| compound | space group | system | theory | result | experiment |
|---|---|---|---|---|---|
| Ta₆Ba₃Si₄O₂₆ | P6̄2m, hexagonal | - | hybrid DFT (HSE06) | calculated band gap 4.65 eV | - |
| Cs4Rb2MgV2PoO8 | P-3m1 | - | DFT (r2SCAN) | magnetization M 0.00 μB per atom | - |
| samarium ruthenium silicide SmRu₂Si₂ | P2₁/m, monoclinic | (001) slab, terminated at a different atomic plane | DFT (r2SCAN) | surface energy 1.78 J m-2 | - |
| Cu16Cd7PtSi8Te8S24 | Cm | - | r²SCANh | formation enthalpy -0.53 eV per atom | - |
| CaCoSi2 | Cmcm | - | DFT (r2SCAN) | magnetization M 0.00 μB per atom | - |
| calcium magnesium aluminum telluride Ca₇Mg₁₀Al₁₆Te₄₀ | R3, rhombohedral | - | hybrid DFT (HSE06) | calculated band gap 2.35 eV | - |
| cherepanovite (RhAs) | - | (001) slab | r²SCAN+rVV10 | electron work function 4.83 eV | - |
| Bi₁₆YGdAs₆Te₁₈ | P1, triclinic | - | r²SCAN+rVV10 | volumetric mass density 7.57 g/cm3; cohesive energy (E_coh) 2.97 eV per atom | - |
| calcium lead tin telluride Ca₂PbSnTe₄ | P4/mmm, tetragonal | (102) slab | r²SCAN+rVV10 | surface energy 0.52 J m-2 | - |
| rock-salt GaN | Fm-3m | - | DFT (r2SCAN) | cell volume per atom 9.4 Å^3/atom | GaN (P63mc): volume = 11.52 Å³/atom (diffraction) |
| Y2O2(CO3) | C2/c | (001) surface | r²SCAN+rVV10 | ionization potential (semilocal DFT) 6.51 eV; E_vac − E_CBM (semilocal DFT) 1.53 eV | - |
| Mn3Rh4PdAgIn3 | P21 | - | DFT (r2SCAN) | volumetric mass density 9.94 g/cm3; energy relative to competing phases 23 meV per atom; cohesive energy (E_coh) 4.25 eV per atom; density of states at the Fermi level 0.27 per eV per atom | - |
| MgCs₂GeS₄ | P4₂/nnm, tetragonal | - | HSE06+D3 | calculated band gap 2.60 eV | - |
| rubidium indium arsenide RbInAs | P2₁/c, monoclinic | - | hybrid DFT (HSE06) | calculated band gap 0.89 eV | - |
| magnesium aluminum boride Mg₁₀Al₆B | P3̄m1, trigonal | - | DFT (r2SCAN) | volumetric mass density 2.14 g/cm3; energy relative to competing phases 141 meV per atom; cohesive energy (E_coh) 2.53 eV per atom; density of states at the Fermi level 0.40 per eV per atom | - |
| CuZnGa₂AlNH₃Se₅S | Pmn2₁, orthorhombic | - | rev-vdW-DF2 | cell volume per atom 19.2 Å^3/atom | - |
| rubidium calcium niobium oxide RbCa₆Nb₁₆O₃₂ | P2, monoclinic | - | DFT (r2SCAN) | volumetric mass density 5.16 g/cm3; energy relative to competing phases 46 meV per atom; cohesive energy (E_coh) 6.59 eV per atom; density of states at the Fermi level 0.11 per eV per atom | - |
| TaCoSi | F-43m | - | DFT (r2SCAN) | volumetric mass density 10.18 g/cm3; energy relative to competing phases 63 meV per atom; cohesive energy (E_coh) 6.40 eV per atom | - |
| Y-Sc-Cu compound YScCu₂ | Fm3̄m, cubic | (211) slab | DFT (r2SCAN) | surface energy 1.37 J m-2 | - |
| CdOHCl | P3̄m1, trigonal | - | HSE06+D3 | formation enthalpy -1.14 eV per atom | CdOHCl (P63mc): formation enthalpy = -498 kJ/mol, or -1.29 eV/atom (powder, 298 K, observed value from the National Bureau of Standards thermochemical tables) |
| cesium silver bromide Cs₂AgBr₃ | Pnma, orthorhombic | - | r²SCAN+rVV10 | volumetric mass density 4.46 g/cm3; energy relative to competing phases 3 meV per atom; cohesive energy (E_coh) 3.05 eV per atom | - |
| TcZnO₃F₃ | P2₁, monoclinic | - | r²SCAN+rVV10 | calculated band gap 2.67 eV | - |
| Sr3Cd2As2Se2 | Pnnm | - | hybrid DFT (HSE06) | calculated minimum direct band gap 1.79 eV; calculated fundamental gap including spin–orbit effects 1.70 eV | - |
| lanthanum magnesium germanide LaMgGe | P4/nmm, tetragonal | spin-unpolarized | DFT (r2SCAN) | formation enthalpy -0.68 eV per atom | - |
| AlSiTe₃ | P3̄1m, trigonal | - | r²SCAN+D4 | incompressibility 28 GPa | - |
| Rb₄AsBr₃ | P2₁, monoclinic | - | hybrid DFT (HSE06) | calculated band gap 1.30 eV | - |
| iridium silicide Ir₂Si | Pnma, orthorhombic | - | DFT (r2SCAN) | cell volume per atom 13.4 Å^3/atom | - |
| platinum zinc aluminum silicide Pt₄ZnAl₄Si₃ | R3m, rhombohedral | - | revTPSS | cell volume per atom 16.4 Å^3/atom | - |
| Cu₂LaSrGe₂N₂ | P4mm, tetragonal | - | DFT (r2SCAN) | shear modulus 54 GPa; Young's modulus E 138 GPa | - |
| magnesium tin oxide Mg₂Sn₃O₈ | P6₃mc, hexagonal | - | hybrid DFT (HSE06) | calculated band gap 3.96 eV | - |
| radium copper thorium sulfide RaCu₂ThS₄ | P2₁, monoclinic | - | DFT (r2SCAN) | magnetization M 0.00 μB per atom | - |
| Al₈SrK₇O₁₅N | P1̄, triclinic | (011̄) slab | DFT (r2SCAN) | surface energy 1.12 J m-2 | - |